Computed values

When monoclinic C6H8N6 [C2/c] is calculated with r2SCAN + SOC, the valence spin splitting is 0.00 meV, the valence spin splitting coefficient α is 0.00 eV Å, the conduction spin splitting is 0.00 meV and the conduction spin splitting coefficient α is 0.00 eV Å. When tetragonal LaHfZn2 [P4/mmm] is calculated with DFT (r2SCAN), the colour CIELAB (L*) is 78, the colour CIELAB (a*) is 3, the colour CIELAB (b*) is -6 and the colour CIELAB (C*) is 7. We ran DFT (r2SCAN) on trigonal RbKTeF6 [P3] and found that its energy above hull is 11 meV/atom, its cohesive energy is 3.66 eV/atom, its density is 4.02 g/cm³ and its formation energy with spin-orbit coupling is -2.635 eV/atom. We ran DFT (r2SCAN) on FrPO2N2H4 [P43212] and found that its electrons per atom (filled shells, H 1s) is 0.5 and its band centre from the valence band top (filled shells, H 1s) is -6.63 eV. We ran DFT (r2SCAN) on tetragonal ScPtAu2 [P4mm] and found that its states at Fermi level with spin-orbit coupling is 0.27 per eV per atom. We ran DFT (r2SCAN) on orthorhombic La3GaGe [Pmmn] and found that its unscreened plasma energy of free electrons is 2.11 eV, its least unscreened plasma energy over polarisations is 1.35 eV, its lowest plasmon is 12.19 eV, its sunlight absorbed by an opaque piece is 44 %, its daylight through a 10 nm film is 27 % and its width of hyperbolic range is 0.00 eV. We ran r2SCAN+U on cubic Fr2LiCeCl6 [Fm-3m] and found that its energy above hull is 0.0 meV/atom and its density is 4.31 g/cm³. When CuAg5Ga4 [C2/m] is calculated with DFT (r2SCAN), the states at the Fermi level is 0.27 per eV per atom. When SrBi2Te4 [Cmcm] is calculated with r2SCAN+rVV10 shifted to the HSE06 gap, the refractive index at long wavelengths is 4.14, the electronic permittivity is 17.2, the refractive index at 589 nm is 5.61, the birefringence at long wavelengths is 0.448, the birefringence at 589 nm is 0.102 and the onset of direct absorption at 1 per μm is 1.25 eV. We ran r2SCAN shifted to the HSE06 gap on orthorhombic PbSO3 [Pnma] and found that its refractive index at long wavelengths is 2.03, its electronic permittivity is 4.12, its refractive index at 589 nm is 2.08, its birefringence at long wavelengths is 0.016, its birefringence at 589 nm is 0.023 and its Abbe number is 29. In experiments on PbSO3 (P21/m), the refractive index is 2.052 (at 589 nm, immersion liquids). We ran r2SCAN shifted to the HSE06 gap on orthorhombic RbTiF5 [Imma] and found that its refractive index at long wavelengths is 1.49, its electronic permittivity is 2.22, its refractive index at 589 nm is 1.50, its birefringence at long wavelengths is 0.086, its birefringence at 589 nm is 0.093 and its Abbe number is 49. We ran DFT (r2SCAN) on Y3Ag4Ga4 [Immm] and found that its reflectance (450 nm) is 40 %, its reflectance (550 nm) is 45 %, its reflectance (633 nm) is 54 % and its reflectance (650 nm) is 56 %.